First-principles data

Compound & Symmetry & Theory & V/N [Å³/atom] & measured \\
\hline
Ca6MgTl2 & Immm & r²SCAN & 35.3 & - \\
Sb$_2$TeSe$_2$ & P2$_1$/m & r2SCAN+rVV10 & 30.4 & Sb2TeSe2 (R3m): volume 28.79 Å³/atom (diffraction) \\